Simulation summary

Ba2Au3Sn4As in P-4m2
functional: rMS-RPBEl
D(E) averaged from about 0.2 eV below to about 0.2 eV above E_F: 0.409 states/eV per atom

C₂H₈INOGe in P1̄, under 4.5 GPa
functional: rev-vdW-DF2
calculated VBM–CBM gap: 2.87 eV

Fe₂Pd in P3̄m1, at the lattice parameters of Fe₂Ni
functional: GGA-PBEsol
average distance from each atom to its closest neighbor: 2.392 angstrom
Pd-site bond length averaged over the 14 nearest neighbours: 2.594 angstrom

Nb₃MoCo₂Cu₂ in P4mm
functional: OFR2
remark: doubtful: it includes the strain energy of another functional's geometry
E_f: 0.12 eV/atom

C₂H₆N₁₀S₂ in P1̄, under 1.5 GPa
functional: HSE06+D3(BJ)
calculated lowest direct band-gap energy E_dir: 3.370 eV

ordered MgHfPt₂Sb₀.₅As₁.₅ in C2, -2.4% (001) biaxial strain, out-of-plane dimension fixed
functional: optPBE-vdW
strain energy E_s: 19.16 meV per atom
mean in-plane stress (negative in compression): -6.694 GPa

Sn₂C₃Si₃ in Amm2
functional: r²SCAN
D(E) averaged from about 0.2 eV below to about 0.2 eV above E_F: 0.316 states/eV per atom

Sr₂In₆Ga in P3̄m1, at the lattice parameters of Sr₂In₆Sn
functional: MACE-MPA-0 (machine-learned potential)
Hill shear modulus: 8.87 GPa
VRH-averaged elastic modulus E: 23.53 GPa
single-crystal elastic constant C11: 33.57 GPa
single-crystal elastic constant C12: 16.05 GPa
single-crystal elastic constant C13: 17.06 GPa
single-crystal elastic constant C33: 36.58 GPa

Cr₂Ru₃Rh₃Zn₄ in Pmmm
functional: PBEsol+DMFT
largest local d moment surviving at long times in the paramagnet: 0.991 μ_B
maximum short-time (τ = 0) d-shell moment: 2.262 μ_B
m*/m_band: 1.574

Hf₃Fe₄In in R3̄m
functional: HSE
calculated VBM–CBM gap: 0.00 eV

C₃F₆ in P1̄, under 1 GPa
functional: r2SCAN+D3(BJ)
softest optical mode frequency at q = 0 (negative if unstable): 44.95 cm^-1

KTi2PbO6 in C2/c
functional: GGA-PBEsol
E_f: -2.39 eV/atom

SnSSe in Ima2, Ima2 ordered phase, 71% dissimilar pairs
functional: PBEsol+D3(BJ)
cell volume per atom: 27.3 A^3/atom

BaPbCl₄ in P4/mmm
functional: r²SCAN
calculated lowest direct band-gap energy E_dir: 4.063 eV

Os9O10 in P-1, on the lattice of Fe9O10
functional: HSE
D(E) averaged from about 0.4 eV below to about 0.4 eV above E_F: 0.311 states/eV per atom

beta-Cr₂N in P3̄1m, -2.4% uniaxial strain parallel to [0001]
functional: GGA-PBEsol
cell volume per atom: 9.3 A^3/atom
measured: unstrained Cr2N (P-31m): volume = 9.97 Å³/atom (diffraction)